DFT results

Formula, Space group, Case, observed, Functional, Remark, Result
Ba2HgZnO4, P4/mmm, -1% biaxial strain in the (001) plane, -, HSEsol, -, theoretical smallest direct gap 2.054 eV
SiGe, P3m1, -, -, PET-OMat-S (machine-learned potential), -, lowest optical phonon at the zone centre (negative if imaginary) 47.04 cm⁻¹
monoclinic TiNiCo₂Si₂ (titanium nickel cobalt silicide), P2₁/c, -, -, DFT (PBEsol), -, density of states within about 0.4 eV of the Fermi level 0.749 states/eV per atom
Hf3Si3N8, Imm2, at 8 GPa, -, DFT (LDA), -, mean electron mass 0.91 m_e
tetragonal HfVO₄ (hafnium vanadium oxide), P4̄m2, -, -, DFT (r2SCAN), doubtful: it includes the strain energy of another functional's geometry, energy of formation -3.10 eV/atom
rhombohedral GaLaO₃, -, -, volume 11.91 Å³/atom (diffraction), DFT (PBE), -, volume 12.2 Å³/atom
tetragonal ordered Zr₀.₅Hf₀.₅O₂, P4̄m2, -, -, GW (G₀W₀@PBE), -, theoretical smallest direct gap 5.923 eV
trigonal SSeW, P3̄m1, -, "SSeW (P3m1): highest zone-centre phonon 422 cm⁻¹ (film, 1 layer, 10 K, Raman)", PBE+D3(BJ), without LO-TO splitting, top optical phonon 421 cm-1
trigonal InScO₃ (indium scandium oxide), P3m1, keeping the LuScO₃ lattice, -, DFT (PBEsol), -, mean distance to the nearest neighbour 2.146 Å; mean distance from the In site to its 7 nearest neighbours 2.290 Å
cubic GeI₃Tl, Pm3̄m, -, -, PET-OMat-S (machine-learned potential), without LO-TO splitting, top optical phonon 59 cm-1
rhombohedral HfNOSn, R3m, -, -, DFT (PBEsol), -, density 8.680 g/cm³; mean distance to the nearest neighbour 2.259 Å; lattice constant a 3.204 Å; lattice constant c 21.12 Å; mean distance from the Sn site to its 6 nearest neighbours 2.934 Å
orthorhombic SrPbSn₂O₆ (strontium lead tin oxide), Pmm2, -, -, DFT (PBE), -, mean electron mass 0.23 m_e
W4Se5S3, Cm, -2.4% biaxial strain in the (100) plane, -, GFN1-xTB (tight binding), -, volume 17.4 Å³/atom
ZrTiO4, P2/c, +2% biaxial strain in the (010) plane, -, rigid-ion Morse (force field), -, volume 13.1 Å³/atom
MgCd2Ca2HgO6, Cm, -, -, DFT (PBEsol), -, volume 15.1 Å³/atom
orthorhombic AsB₄P₂Sb, Pmm2, -, -, GLLB-SC, -, mean electron mass 0.31 m_e
rhombohedral ordered Ge₀.₁₂₅Si₀.₈₇₅, R3m, -, -, DFT (PBEsol), -, hole mass (harmonic mean over directions) 0.200 m_e
tetragonal Hf-Au compound Hf₂Au, I4/mmm, under uniaxial strain of -0.75% in the [100] direction, unstrained Hf2Au (I4/mmm): volume 20.19 Å³/atom (diffraction), revTPSS, -, volume 19.8 Å³/atom
trigonal As₄CMoW₄, P3m1, (112̄0) plane strained biaxially by -1.5%, -, DFT (r2SCAN), -, strain normal to the (11-20) plane 1.361 %
RuCo2Si6, P-3m1, -, -, DFT (LDA), -, density of states within about 0.2 eV of the Fermi level 0.356 states/eV per atom
diamond-cubic Ge, Fd-3m, -, "highest zone-centre phonon 300.7 cm⁻¹ (diamond, single crystal, 298 K, Raman scattering)", DFT (PBEsol), without LO-TO splitting, top optical phonon 285 cm-1
monoclinic WMo₅N₆ (tungsten molybdenum nitride), C2/m, under uniaxial strain of +1% in the [010] direction, -, DFT (PBEsol), -, theoretical band gap 0.00 eV
Ge3SSeTe, P3m1, -, -, MS2, -, theoretical smallest direct gap 0.380 eV
CoCu, Imma, -, -, DFT (PBE), -, density of states within about 0.4 eV of the Fermi level 0.963 states/eV per atom; spin polarisation near the Fermi level -65.83 %; largest spin moment on one atom 1.651 μB
W2S3Se, Cm, "-1.5% uniaxial strain along [010], other dimensions held", -, PBE+D3(BJ), -, mean distance to the nearest neighbour 2.421 Å; shortest distance from Se to its first shell of neighbours 2.523 Å; longest distance from Se to its first shell of neighbours 2.539 Å
rhombohedral Li₂O₆SbTa, R3, (112̄0) plane strained biaxially by -1.2%, -, SevenNet-0 (machine-learned potential), -, "energy relative to the unstrained cell 2.863 meV/atom; mean in-plane stress, positive in tension -3.599 GPa"
orthorhombic YMnAs (yttrium manganese arsenide), Cmcm, -, -, DFT (PBE), -, lattice constant a 4.090 Å; lattice constant b 7.505 Å; lattice constant c 15.54 Å
tetragonal BaSnF₄ (barium tin fluoride), P4/nmm, -, -, hybrid DFT (HSE06), -, theoretical band gap 4.56 eV
monoclinic ordered Hf₀.₅Ti₀.₅O₂, P2/c, "+1.6% (001) biaxial strain, out-of-plane dimension fixed", -, PET-OMat-S (machine-learned potential), -, "energy relative to the unstrained cell 7.991 meV/atom; mean in-plane stress, positive in tension 6.837 GPa"
BiScSeTe₂, -, "isolated sheet, +4.8% uniaxial strain along the shortest lattice vector, other dimensions fixed", -, DFT (PBE), -, ionization energy 5.52 eV
rhombohedral AsILuRb, R3m, external pressure of 1 GPa, -, MACE-MPA-0 (machine-learned potential), -, volume 33.3 Å³/atom
cubic YTi₄Cu₃O₁₂ (yttrium titanium copper oxide), Im3̄, under uniaxial strain of +1.6% in the [111] direction, -, DFT (PBE), -, lattice constant a 7.488 Å; density 5.246 g/cm³; mean distance to the nearest neighbour 2.011 Å; shortest distance from Cu to its first shell of neighbours 2.007 Å; longest distance from Cu to its first shell of neighbours 2.040 Å; mean transverse strain -0.486 %